First-principles data

According to DFT (PBEsol), Bi4CaSr3K2Rb2 in Fmm2 has a V/N of 44.4 Å3/atom.

At the DFT (LDA) level, SnSc3 in P63/mmc (remark: doubtful: it includes the strain energy of another functional's geometry) shows a formation energy from the elements of -0.49 eV per atom.

At the rVV10 level, CuSiO3 in Pmma (+0.5% biaxial strain in the (001) plane) (remark: not the ground state; without LO-TO splitting) shows a highest phonon wavenumber at q = 0 (without LO–TO splitting) of 1020 cm^-1.

According to optB86b-vdW, HfGaSe in P4/nmm has a D(E) averaged from about 0.2 eV below to about 0.2 eV above EF of 0.454 states/eV per atom.

According to DFT (PBEsol), Zn2MgSeTe2 in P3m1 (+3.6% uniaxial deformation along [0001]) has a lowest optical-branch frequency at the BZ center (negative for an imaginary mode) of 37.22 cm^-1, a mean κ_lat (T = 300 K) of 6.319 W m⁻¹ K⁻¹, a phonon thermal conductivity κph in the plane normal to c at 300 K of 6.551 W m⁻¹ K⁻¹, a κph ∥ c at 300 K of 5.855 W m⁻¹ K⁻¹ and a mean κ_lat of the monoisotopic crystal at T = 300 K of 6.534 W m⁻¹ K⁻¹.

At the EAM (force field) level, Pt2Ta5 in I4/mmm (remark: doubtful: it relaxed to a cell whose proportions differ from the given one's by over 8%; without LO-TO splitting) shows a highest phonon wavenumber at q = 0 (without LO–TO splitting) of 143 cm^-1.

According to PET-OMAD-S (machine-learned potential), barium telluride in Pm-3m has a V/N of 36.4 Å3/atom. In experiments on BaTe (Fm-3m), the volume is 42.62 Å³/atom (diffraction).

According to SevenNet-0 (machine-learned potential), CuRbCs4O2Te in P4/mmm (shear strain of +1.12% between the [110] and [001] directions) has an E(ε) − E(0) of 0.032 meV atom⁻¹ and a shear stress component of 0.026 GPa.

At the AM05 level, IrCoCuAl3 in P4mm shows a net spin moment of 0.04 μ_B/atom.

According to DFT (PBEsol), La2CaTe3 in P-3m1 (shear strain of +5.4% between the [0001] and [1-100] directions) has a lowest optical-branch frequency at the BZ center (negative for an imaginary mode) of 67.83 cm^-1.

According to r2SCAN+D3(BJ)-ATM, InZr4GeN2 in P-6m2 has a V/N of 16.5 Å3/atom.

At the vdW-DF3-opt1 level, indium bismuthide in P4/nmm (remark: without LO-TO splitting) shows a highest phonon wavenumber at q = 0 (without LO–TO splitting) of 117 cm^-1.

According to PET-MAD-S 1.6 (machine-learned potential), Al2RhRu3Ti2 in I-4m2 has a C44 of 90.36 GPa, a VRH Poisson's ratio of 0.260, a polycrystalline P-wave velocity of 6.311 km/s, a shear sound speed (polycrystalline) of 3.594 km/s and a θD from the mean sound velocity of 494.9 K.

At the PET-OMAD-S (machine-learned potential) level, Mg2Cu2SnSb in P-4m2 shows a V/N of 19.4 Å3/atom.

At the hybrid DFT (HSE06) level, LaAg2Al2 in I4/mmm (at 6 GPa) shows a lowest optical-branch frequency at the BZ center (negative for an imaginary mode) of 67.47 cm^-1.

At the DFT (r2SCAN) level, B-type Sc2O3 in C2/m (+1.5% uniaxial strain along [001]) shows a lattice parameter a of 13.17 Å, a b-axis length of 3.188 Å, a unit-cell edge length c of 8.116 Å, a calculated density of 4.106 g cm⁻³, an average distance from each atom to its closest neighbor of 2.071 Å and a shortest center-to-vertex distance in the O coordination polyhedron of 2.034 Å. When unstrained Sc2O3 (monoclinic, C2/m) is measured, the density is 4.163 g/cm³.

At the DFT (PBEsol) level, Ti3Ru3C2N4 in P3m1 (remark: without LO-TO splitting) shows a highest phonon wavenumber at q = 0 (without LO–TO splitting) of 709 cm^-1.

At the r2SCAN-L level, eta-Sn4Au in Ccce (+1.6% (010) biaxial strain) shows a D(E) averaged from about 0.2 eV below to about 0.2 eV above EF of 0.454 states/eV per atom.

At the hybrid DFT (HSE06) level, AgCaP in P63/mmc shows a formation energy from the elements of -0.80 eV per atom.

According to hybrid DFT (HSE06), lead dioxide in Pnnm (1.5 GPa) has a V/N of 13.7 Å3/atom. Measurements on PbO2 (P42/mnm) at ambient pressure find a volume of 13.88 Å³/atom (diffraction).

At the DFT (LDA) level, NaSe2F2 in C2/m (remark: without LO-TO splitting) shows a highest phonon wavenumber at q = 0 (without LO–TO splitting) of 411 cm^-1.

According to DFT (PBEsol), PdCs2H3Cl in Amm2 has a static k value of 7.2.

According to PET-OMAD-S (machine-learned potential), SnPb4Te5 in Immm has a formation energy from the elements of -0.36 eV per atom.

At the PET-OMat-S (machine-learned potential) level, Zn3CdSe3Te in Pmm2 shows a formation energy from the elements of -0.61 eV per atom.